Calculated properties

When Ca3GeO (Imma) is measured, the optical gap is 0.8 eV (from a Tauc plot for a direct gap, at room temperature, by diffuse reflectance, on a pressed powder).
Q: What does HSE06 give for Ca3GeO in #74 (+2.25% biaxial strain in the (001) plane)?
A: The theoretical bandgap is 0.59 eV.

Task: estimate the r²SCAN result for NaSrBi in #216.
Answer: average κL at 300 K 2.534 W/m-K and average κL at 300 K (isotopically pure) 2.537 W/m-K

Task: estimate the EAM (force field) result for Zr4NiPd in #123 (remark: without LO-TO splitting).
Answer: ω_max(Γ) 208 cm-1

Task: estimate the r2SCAN+SOC result for Mo2O3 in R-3c (+0.5% uniaxial strain along [11-20]).
Answer: mean density of states in a window of roughly ±0.2 eV centred on EF 0.141 states/eV per atom, strain energy per atom 0.251 meV/atom and uniaxial stress σ (positive in tension) 1.559 GPa

Q: What does LDA give for Ag5Al in P4/mmm (-1.5% uniaxial strain along [100])?
A: The mean density of states in a window of roughly ±0.2 eV centred on EF is 0.279 states/eV per atom, the strain energy per atom is 0.970 meV/atom and the uniaxial stress σ (positive in tension) is -1.722 GPa.

Task: estimate the vdW-DF3-opt1 result for Rb2SrSn2Se4 in #12.
Answer: theoretical bandgap 0.75 eV

Task: estimate the LDA result for InGaSSe in P63mc.
Answer: V/N 24.1 Å^3/atom

Task: estimate the r²SCAN result for Y2Ni8SnGe in #71.
Answer: formation energy from the elements -0.42 eV atom⁻¹

Task: estimate the LDA result for InSiCN in #156.
Answer: theoretical Eg (direct) 1.528 eV

Q: What does rVV10 give for Bi3SbS4Br4 in #1 (+1.2% biaxial strain in the (100) plane)?
A: The strain energy per atom is 1.238 meV/atom and the average in-plane normal stress (+ tensile, − compressive) is 0.559 GPa.

Q: What does r²SCAN give for K2LiF3 in #15?
A: The V/N is 15.7 Å^3/atom.

Q: What does HSE06 give for Sr2SnO4 in #64 (-2% biaxial strain in the (100) plane)?
A: The lowest zone-center optical phonon frequency (negative if imaginary) is -33.51 cm-1.

Q: What does r2SCAN+rVV10 give for LaTiNi2Zn in I-4m2?
A: The mean density of states in a window of roughly ±0.2 eV centred on EF is 1.106 states/eV per atom.

Q: What does r²SCAN give for HfAsN in #129?
A: The lowest zone-center optical phonon frequency (negative if imaginary) is -212.8 cm-1.

Q: What does r2SCAN+rVV10 give for ordered Si0.25Ge0.75 in #160 (+3% biaxial strain in the (0001) plane)?
A: The V/N is 23.0 Å^3/atom.

Q: What does MACE-MPA-0+D3(BJ) (machine-learned potential) give for Mo2SSe2Te in #160 (remark: without LO-TO splitting)?
A: The ω_max(Γ) is 405 cm-1.

Task: estimate the r2SCAN-L result for Pb3SnS4 in Amm2 (+1.6% biaxial strain in the (001) plane).
Answer: theoretical bandgap 1.23 eV

Task: estimate the PET-MAD-S 1.6 (machine-learned potential) result for PbSi3Ge4 in #160 (-0.75% biaxial strain in the (0001) plane) (remark: without LO-TO splitting).
Answer: ω_max(Γ) 399 cm-1

Q: What does r²SCAN give for Rb2AcYS4 in #10?
A: The static dielectric constant is 11.8.

Q: What does LDA give for α-O in #12?
A: The theoretical bandgap is 1.12 eV.

Q: What does SOGGA give for TaNb2Au6Pb3 in #65 (on the lattice of TaNb2Au6Ga3)?
A: The theoretical bandgap is 0.00 eV.

Task: estimate the PET-OMat-S (machine-learned potential) result for Mn2As3P5 in P1 (remark: without LO-TO splitting).
Answer: ω_max(Γ) 444 cm-1

Q: What does r2SCAN+rVV10+SOC give for K4SnGeSe2Te2 in #6?
A: The theoretical bandgap is 1.06 eV.

Q: What does HSE03 give for Rh4NiIrAl6 in #139?
A: The theoretical bandgap is 0.00 eV.